With DFT-PBE, we obtain for the (11-20) surface of PtCu (space group P-6m2, hexagonal) (t_film = 5.5 Å) a mean distance to the nearest neighbour of 2.563 Å, a distance between the film's outermost nuclei of 4.023 Å and a shortest distance between two atoms of 2.528 Å.
With DFT (r2SCAN), we obtain for C incorporated on the N sublattice (C(N)) (next to 3 Nb and 3 Ta) in TaNb2V3N6 (space group P-6m2, hexagonal) (16.7% C-doped) a density of states within about 0.4 eV of the Fermi level of 0.298 states/eV per atom.
With MS2, we obtain for the (1 0 0) surface of ordered Ga0.2Al0.8P (space group I-4, tetragonal) (t_film = 8.6 Å) an ionization energy of 5.74 eV.
Calculations on Sn3Se5S (space group R3, rhombohedral) with r²SCAN+D3(BJ) yield a calculated smallest direct gap of 1.067 eV. Experimentally, Sn3Se5S (alloy, P-3m1) has an optical gap of 1.41 eV (300 K, piezoreflectance).